First-principles data

At the MACE-MPA-0+D3(BJ) (machine-learned potential) level, CdZnIn₄O₈ (F-43m) shows a bulk modulus of 137 GPa. According to DFT-PBEsol, δ′-NbN (P6₃/mmc) has a bulk modulus of 332 GPa. Experimentally, NbN (hexagonal epsilon, P63/mmc) has a bulk modulus of 373 GPa (ceramic, 300 K, ultrasonic measurements). According to PBE+D3(BJ), Mg2ZnCl6 (C2/m) has a bulk modulus of 23 GPa. According to PET-MAD-S 1.6 (machine-learned potential), WC-type TaC (P-6m2) has a bulk modulus of 221 GPa. Experimentally, TaC (Fm-3m) has a bulk modulus of 330 GPa (298 K, isothermal). At the PET-OMAD-S (machine-learned potential) level, In₃Al₂P₂Sb₃ (Imm2) shows a bulk modulus of 54 GPa. According to DFT-PBEsol, rock-salt TiN (remark: doubtful) has a bulk modulus of 302 GPa. In experiments on TiN (Fm-3m), the bulk modulus is 318 GPa (rock-salt). According to DFT-PBE, YIn₄N₅ (I4/m) has a bulk modulus of 155 GPa. At the MACE-MPA-0 (machine-learned potential) level, MgZnSn₂O₆ (R3) shows a bulk modulus of 147 GPa. At the MACE-MPA-0 (machine-learned potential) level, Li₄CoZnIn₂ (R3m) shows a bulk modulus of 46 GPa. At the PET-OMat-S (machine-learned potential) level, Yb (Fm-3m) shows a bulk modulus of 45 GPa. Experiment gives Yb (Fm-3m) a bulk modulus of 13.5 GPa (300 K). According to MACE-MPA-0 (machine-learned potential), ZnCr₂O₄ (I4₁/amd) (remark: doubtful) has a bulk modulus of 161 GPa. As measured, ZnCr2O4 (spinel, Fd-3m) has a bulk modulus of 183.1 GPa. According to DFT (LDA), GeS₂ (Pa-3) has a bulk modulus of 90 GPa. As measured, GeS2 (amorphous) has a bulk modulus of 13.5 GPa.